In4AlAs5 (space group R3m) was studied in PBEsol, where its c44 equals 24.80 GPa, its ν (Hill average) equals 0.292, its Vickers hardness (empirical model) equals 4.246 GPa, its speed of sound (longitudinal, polycrystalline) equals 4.259 km/s, its transverse elastic wave velocity in the polycrystal equals 2.310 km/s and its Θ_D (elastic) equals 255.4 K.
Experiment gives SiC (3-layer polytype, F-43m) a highest zone-centre phonon of 795 cm⁻¹ (Raman). 2H-SiC (space group P63mc) was studied in revPBE (remark: without LO-TO splitting), where its highest optical phonon frequency at Γ equals 809 cm-1.
Within r2SCAN, AsB₃O₆ (space group C2, monoclinic) is found to have a calculated energy gap of 5.14 eV.
KLaZr₂O₆ (space group I4̄2m, tetragonal) ((001) plane strained biaxially by -2.4%) was studied in r2SCAN, where its volume equals 13.5 Å³/atom.
MoRh (space group R3̄m, rhombohedral) ((0001) plane strained biaxially by +2%) was studied in PBE+SOC, where its density of states within about 0.2 eV of the Fermi energy equals 0.927 states/eV per atom and its average v_F equals 5.706 10⁵ m/s.
Within LDA, Bi2TiAlO6 (space group I4/m) is found to have a volume of 11.1 Å³/atom.
Cs₂BaTiS₄ (space group P3̄m1, trigonal) was studied in PBEsol, where its magnetic moment equals 0.08 μB/atom.
Within PBE+D3(BJ), SrIn₂Ag (space group P4/mmm, tetragonal) is found to have a density of states within about 0.2 eV of the Fermi energy of 0.360 states/eV per atom and an average v_F of 6.996 10⁵ m/s.
Within PET-OMat-S (machine-learned potential), KTlAl2F8 (space group Cmmm) (-1% biaxial strain in the (001) plane) is found to have a volume of 14.0 Å³/atom.
Tl2Ga2SeTe3 (space group Fmm2) (+0.75% uniaxial strain along [100]) was studied in LDA (remark: doubtful: the gap is so narrow that the bands may be crossed or inverted), where its calculated E_g (direct) equals 0.111 eV.
Experimentally, unstrained AlP (cubic, F-43m) has a band gap of 2.4 eV (298 K). Within GW (G0W0 from LDA), zinc-blende AlP (space group F-43m) (on the lattice of GaP) is found to have a calculated energy gap of 2.36 eV.
Experiment gives unstrained CoSi (P213) a highest zone-centre phonon of 420 cm⁻¹ (single crystal, infrared reflectivity). Within GFN1-xTB (tight binding), B20 CoSi ((001) plane strained biaxially by +3.6%) (remark: without LO-TO splitting) is found to have a highest optical phonon frequency at Γ of 400 cm-1.
In the lab, unstrained Li2CO3 (C2/c) shows a volume of 9.88 Å³/atom (diffraction). Within PBE+D4, zabuyelite (Li₂CO₃) (space group C2/c, monoclinic) ((100) plane strained biaxially by -2.25%) is found to have a volume of 9.7 Å³/atom.
An atomically thin sheet of GeSb₂SeTe₃ was studied in rSCAN (remark: doubtful), where its E_vac − E_CBM equals 4.88 eV.
Pd2PSb2Br (space group P21) was studied in PET-OMat-S (machine-learned potential) (remark: without LO-TO splitting), where its highest optical phonon frequency at Γ equals 283 cm-1.
Within PET-OMat-S (machine-learned potential), ordered In₀.₅Al₀.₅N (space group C2, monoclinic) is found to have an enthalpy of formation of -0.49 eV per atom.
In the lab, unstrained BiCrO3 (perovskite, C2/c) shows a density of 8.715 g/cm³ (from unit-cell volume). BiCrO₃ (space group R32, rhombohedral) (-2% strain applied along the [0001] axis) was studied in PBEsol, where its unit-cell edge length a equals 5.643 angstrom, its length of lattice vector c equals 13.65 angstrom, its ρ_calc equals 8.178 g cm⁻³, its average nearest-neighbor distance equals 2.064 angstrom, its shortest Bi nearest-neighbour distance equals 2.269 angstrom and its largest Bi–ligand distance in the first coordination shell equals 2.469 angstrom.
Within PBE, LaMnZn₂ (space group P4/mmm, tetragonal) ((001) plane strained biaxially by -1.5%) is found to have a magnetic moment of 0.82 μB/atom.
tetragonal K₂SnCl₆ (-1.5% strain applied along the [001] axis) was studied in r2SCAN (remark: doubtful), where its hole conductivity effective mass (directional harmonic mean) equals 1.529 m₀.
When SiO2 (P6422) is measured, a = 5.02, c = 5.48 Å (β-quartz, single crystal, high-temperature phase, stable above 573 C) and the density is 2.53 g/cm³ (β-quartz). SiO₂ (space group P6₄22, hexagonal) was studied in r2SCAN, where its unit-cell edge length a equals 5.059 angstrom, its length of lattice vector c equals 5.541 angstrom, its ρ_calc equals 2.437 g cm⁻³ and its average nearest-neighbor distance equals 1.608 angstrom.
An atomically thin sheet of SnS₂ (uniaxial Δa/a_0 = +1.6%, with a the shortest lattice vector) was studied in WC, where its ionization potential (IP) equals 6.77 eV.
Within PBE, Co₂RuO₄ (space group Imma, orthorhombic) (+2% strain along [010], no Poisson relaxation) is found to have an average nearest-neighbor distance of 1.961 angstrom, a shortest Co nearest-neighbour distance of 1.943 angstrom and a largest Co–ligand distance in the first coordination shell of 1.981 angstrom.
Within PBE, Ge3Si3N8 (space group R3) is found to have a VRH shear modulus G of 122.1 GPa, an E_VRH of 308.7 GPa, a c11 of 410.7 GPa, a c12 of 133.5 GPa and a c13 of 104.9 GPa.
Within PBEsol, TaV₃O₈ (space group Cmmm, orthorhombic) ((100) plane strained biaxially by +0.8%) is found to have a largest Ta–ligand distance in the first coordination shell of 1.997 angstrom and a (100) out-of-plane strain of -0.294 %.
Within PBE+D3(BJ), demicheleite-(Cl) (BiSCl) (space group Pnma, orthorhombic) is found to have an electron band mass of 0.79 m₀.
Experiment gives unstrained AlAs (zincblende, F-43m) a static permittivity of 10.06. WZ AlAs ([0001]–[112̄0] shear strain: +4.5%) was studied in PBEsol, where its static relative permittivity equals 11.6.
Within PBE, ZrPt₃Se₈ (space group C2/m, monoclinic) (+3% strain along [001], no Poisson relaxation) is found to have a density of states within about 0.4 eV of the Fermi energy of 0.251 states/eV per atom.
Within HSE06@PBE, cubic CsPbBr₃ (space group Pm3̄m, cubic) ((001) in-plane biaxial strain of +1.5%, no out-of-plane cell relaxation) is found to have a calculated energy gap of 1.99 eV.
Within PBEsol, SnGeSi2O8 (space group C2) (+3.6% biaxial strain in the (001) plane, other dimensions held) is found to have an electron band mass of 0.63 m₀.
Ti2Mo2CN (space group I-4m2) was studied in PBE, where its volume equals 12.8 Å³/atom.
RbCd4VO7 (space group P63mc) was studied in PBE+U, where its volume equals 15.4 Å³/atom.
GeSi3C3Sn (space group P3m1) (at 4 GPa) was studied in LDA, where its volume equals 13.2 Å³/atom.